Simulation summary

| Formula | Symmetry | System | Theory | Result | experiment |
|---|---|---|---|---|---|
| ordered Ga0.5Al0.5Sb | R3m | (11-20) face, 8.8 Å thick | r2SCAN | ionization potential (IP) 4.94 eV | - |
| Fe2PtNi | Pmmm | - | WC | density of states within about 0.2 eV of the Fermi energy 0.625 states/eV per atom; mean Fermi speed 4.113 10⁵ m/s; spin polarisation near the Fermi level -36.81 %; max. atomic spin moment ms 2.676 μB | - |
| CaCd2Sb2 | P-3m1 | - | MACE-MPA-0 (machine-learned potential) | mean atomic volume 29.7 Å3/atom | volume 28.44 Å³/atom (diffraction) |
| RuFe2Ni3 | P4/mmm | - | PBE | net spin moment 1.19 μB/atom | - |